Within PBEsol+DMFT at 600 K with a fixed double counting, paramagnetic, C4 La2 Ru1 [Ibam, orthorhombic] is found to have a band gap of the paramagnetic state from DMFT of 0.0 eV, a mass renormalisation factor within DMFT of 1.05, a DMFT Sommerfeld coefficient per mole of formula units of 3.2 mJ/(mol K²), a largest instantaneous local magnetic moment along one axis from DMFT of 1.53 Bohr magnetons and a largest screened local moment along one axis from paramagnetic DMFT of 0.05 Bohr magnetons. Mg2SiSe4 [Pnma] was studied in diffusion Monte Carlo on cohesion (with LDA's fixed nodes), where its atomisation energy per atom calculated with diffusion QMC equals 3.71 eV/atom. CoAsS [Pmn21] was studied in DFT (r2SCAN), where its volume equals 14.8 Å3/atom. In the lab, CoAsS (Pca21) shows a volume of 14.51 Å³/atom (diffraction). The (100) surface of Ba(SCN)₂ (barium thiocyanate) [C2/c, monoclinic] was studied in DFT (r2SCAN), where its γ_surf equals 0.18 J/m^2. Within HSEsol, Mg5 Se4 Te1 [I-4m2, tetragonal] is found to have a volume of 27.2 Å3/atom. Ti1 V7 [R-3m, rhombohedral] was studied in DFT (PBEsol), where its B0 equals 183 GPa. The (10-13) surface of Ti2NH [P3m1] was studied in DFT (r2SCAN), where its γ_surf equals 2.21 J/m^2. Within DFT (r2SCAN), Ca1 Mg1 S2 [R-3m, rhombohedral] is found to have an enthalpy of formation of -2.04 eV/atom. Within hybrid DFT (HSE06), Ca1 O5 Si2 [P-1, triclinic] is found to have a calculated electronic band gap of 6.94 eV. Na6Zn(SO4)4·2H2O [P-1] was studied in the RPA on the volume (on PBEsol's orbitals), where its volume in the random-phase approximation equals 11.29 Å3/atom. Au1 La1 Sb2 [P4/nmm, tetragonal] was studied in r2SCAN+rVV10, where its volume equals 26.1 Å3/atom. When it is measured, the volume is 25.66 Å³/atom (diffraction). Within DFT-LDA, Co1 Sc1 Si1 [Pnma, orthorhombic] is found to have a shear elastic modulus of 83 GPa and a modulus of elasticity of 213 GPa.